When VHfAgO5 (C2/c) is calculated with GW (G0W0 from r2SCAN), the calculated E_g (direct) is 4.198 eV. When BaPdCuGa (R3m) (-3% biaxial strain in the (0001) plane) is calculated with PET-OMAD-S (machine-learned potential), the lowest optical phonon frequency at Γ (imaginary shown as negative) is 52.83 1/cm. We ran DFT-PBEsol on ordered Cs0.8K0.2Cl0.2I0.8 (Immm) and found that its Debye characteristic temperature from elastic data is 105.0 K. We ran MACE-MPA-0 (machine-learned potential) on V2TaN (C2/m) and found that its formation energy is -0.66 eV per atom. We ran SCAN+rVV10 on CdGeP2 chalcopyrite (-0.5% biaxial strain parallel to (001)) and found that its volume is 22.1 Å³ per atom. In experiments on unstrained CdGeP2 (I-42d), the volume is 22.15 Å³/atom (diffraction). When Li2HgSnSeTe3 (Cm) (+2.4% uniaxial strain along [010], other dimensions held) is calculated with DFT-r2SCAN (remark: without LO-TO splitting), the top zone-centre optical mode is 332 1/cm. When MgCa2Te3 (Cc) is calculated with MACE-MPA-0 (machine-learned potential), the volume is 41.3 Å³ per atom. When AuSrO2 (C2/m) is calculated with PET-OMAD-S (machine-learned potential) (remark: without LO-TO splitting), the top zone-centre optical mode is 579 1/cm. We ran rVV10 on P2S3 (Pnma) and found that its formation energy is -0.13 eV per atom. When P2S3 (phase not stated) is measured, the formation enthalpy is -19.2 kcal/mol (298 K). When Sn2W (I4/mcm) is calculated with PET-OMAD-S (machine-learned potential), the volume is 20.5 Å³ per atom. When ordered Cs0.25Rb0.5K0.25H (P4/mmm) is calculated with DFT-HSE06 (remark: doubtful: the cell and its end members may not have kept one structure), the mixing enthalpy with respect to Pm-3m Rb3KH4 and Pm-3m Cs3KH4 is 7.947 meV per atom. We ran PET-OMat-S (machine-learned potential) on SnAlMn (Pnma) (+0.8% biaxial strain parallel to (001)) and found that its lowest optical phonon frequency at Γ (imaginary shown as negative) is 86.78 1/cm. We ran r2SCAN50 on Ruddlesden-Popper Zn2K3F7 (+0.8% biaxial strain parallel to (100)) and found that its calculated E_g (direct) is 12.03 eV. When MgZn2P2 (P-3m1) is calculated with GW (G0W0 from HSE06), the calculated E_g (direct) is 2.374 eV. We ran AM05 on In3AlN2PAs (P1) (remark: doubtful: it includes the strain energy of another functional's geometry) and found that its mixing enthalpy with respect to I-4 In4N2PAs and I-4 Al4N2PAs is -3.846 meV per atom. When Ti2MgO4 spinel (Fd-3m) (+1% [001] uniaxial strain) is calculated with DFT-HSE06, the lowest optical phonon frequency at Γ (imaginary shown as negative) is -78.40 1/cm. When GaCu6Hf (P4/mmm) is calculated with LAK (remark: doubtful: it includes the strain energy of another functional's geometry), the formation energy is 0.02 eV per atom. When Ni3Si (Pm-3m) is calculated with DFT (LDA), the DOS near E_F (about ±0.2 eV) is 0.522 states/eV per atom and the average Fermi velocity is 1.542 10⁵ m/s. When Al2CuV (P4/mmm) (constrained to the VPtAl2 lattice) is calculated with DFT-PBEsol, the electron-phonon resistivity at 300 K is 11.5 μΩ-cm. When BeAl2TeSe3 (P1) is calculated with DFT-r2SCAN, the formation energy is -0.86 eV per atom. We ran optB86b-vdW on InAgCu2Sn8 (I4/mmm) (remark: doubtful: it includes the strain energy of another functional's geometry) and found that its formation energy is 0.04 eV per atom. When GaN (+2.4% [1-100] uniaxial strain) is calculated with GFN1-xTB (tight binding), the volume is 13.1 Å³ per atom. As measured, unstrained GaN (P63mc) has a volume of 11.52 Å³/atom (diffraction). When S (Cmcm) is calculated with r2SCAN+D3(BJ), the ρ is 2.230 g/cm^3, the average distance from each atom to its closest neighbor is 1.881 Å, the length of lattice vector a is 9.512 Å, the cell parameter along the b axis is 5.196 Å, the cell parameter along the c axis is 3.864 Å and the mean radius of the first coordination shell around the sulfur site is 1.881 Å. Experiment gives S (rhombic α, Fddd) a density of 2.07 g/cm³ (293 K). When Al2GaP3 (P3m1) (ε = -2.4% along [0001], all other strain components zero) is calculated with TASK, the calculated VBM–CBM gap is 2.25 eV.